| Compound | Symmetry | Case | experiment | Method | Remark | top zone-centre optical mode [1/cm] |
|---|---|---|---|---|---|---|
| ordered Sn<sub>0.5</sub>Ge<sub>0.5</sub>O<sub>2</sub> | P2/c | - | - | PBEsol | without LO-TO splitting | 756 |
| K<sub>2</sub>Sb<sub>2</sub>ZrS<sub>6</sub> | P-3 | - | - | MACE-MPA-0 (machine-learned potential) | without LO-TO splitting | 297 |
| hcp scandium | - | - | highest zone-centre phonon 230.5 cm⁻¹ (inelastic neutron scattering) | SevenNet-0 (machine-learned potential) | without LO-TO splitting | 173 |
| magnesium arsenide | P-3m1 | same cell size and shape as Mg<sub>3</sub>Sb<sub>2</sub> | - | PET-OMAD-S (machine-learned potential) | without LO-TO splitting | 225 |
| intermetallic FeNi<sub>2</sub> | I4/mmm | same cell size and shape as PtNi<sub>2</sub> | - | EAM (force field) | without LO-TO splitting | 229 |
| intermetallic CuAl | P-6m2 | -2.25% axial strain in the [0001] direction | - | LDA | without LO-TO splitting | 338 |
| ZrTa<sub>3</sub>Si<sub>4</sub> (zirconium tantalum silicide) | Cmc2<sub>1</sub> | - | - | MACE-MPA-0 (machine-learned potential) | without LO-TO splitting | 441 |
| MnCuTe<sub>2</sub> (manganese copper telluride) | P4/mmm | - | - | PET-OMat-S (machine-learned potential) | without LO-TO splitting | 159 |